rhombohedral CS₁₄ in #166 ((0001)-plane biaxial strain: -1.5%) was studied in HSE06+D3, where its unit cell dimension a equals 10.88 Å, its length of lattice vector c equals 11.99 Å, its crystallographic density Dx equals 1.867 g/cm^3, its average nearest-neighbor distance ⟨dNN⟩ equals 1.938 Å, its shortest C–neighbor distance in the first coordination shell equals 1.542 Å and its longest C–neighbour distance in the first coordination sphere equals 1.542 Å. Experimentally, unstrained CS14 (R-3m) has a = 10.668, c = 11.551 Å (diffraction).
Within DFT (r2SCAN), tetragonal SnBeLi₂Se₄ in #82 (at 0.5 GPa) is found to have a volume of 23 Å^3/atom.
Within optPBE-vdW, Co3Pt2Cu in C2/m is found to have a calculated E_gap of 0.0 eV.
Within MACE-MPA-0 (machine-learned potential), tetragonal PtCo₈ in #139 (uniaxial strain ε = +1% along [110]) is found to have a volume of 12 Å^3/atom.
orthorhombic Al₃InPAs₃ in #25 (uniaxial strain ε = -2.4% along [001]) was studied in MACE-MPA-0+D3(BJ) (machine-learned potential), where its volume equals 23 Å^3/atom.
Within DFT (r2SCAN), TaCoIrNi in Pmmm is found to have a near-Fermi-level density of states (DOS, window half-width ≈ 0.2 eV) of 0.317 states/eV per atom, a mean Fermi velocity ⟨vF⟩ of 4.196 10⁵ m/s, a spin polarization ratio near the Fermi energy of -49.94 %, a max. atomic spin moment ms of 1.026 μB and a mL (most magnetic element) of 0.071 μB.
monoclinic NiPdTi₂Si₄ in #6 was studied in hybrid DFT (HSE06), where its volume equals 14 Å^3/atom.
Within DFT (PBEsol), orthorhombic GaMn₄V₃ in #47 is found to have a unit cell dimension a of 2.878 Å, a b-axis length of 4.022 Å, a length of lattice vector c of 8.026 Å, a crystallographic density Dx of 7.905 g/cm^3 and an average nearest-neighbor distance ⟨dNN⟩ of 2.436 Å.
orthorhombic ThTeF₂ in #59 was studied in hybrid DFT (HSE06), where its calculated direct gap Eg,dir equals 2.157 eV and its median energy of optical excitations equals 5.652 eV.
Within DFT (r2SCAN), Ti3C2N in Immm (at 3 GPa) is found to have a volume of 10 Å^3/atom.
tetragonal AlNi₂Ca in #123 was studied in DFT (r2SCAN), where its ΔEf equals -0.2 eV per atom.
monoclinic C₅FeSe₅ in #15 was studied in hybrid DFT (HSE06), where its CBM effective mass equals 2.80 m_0.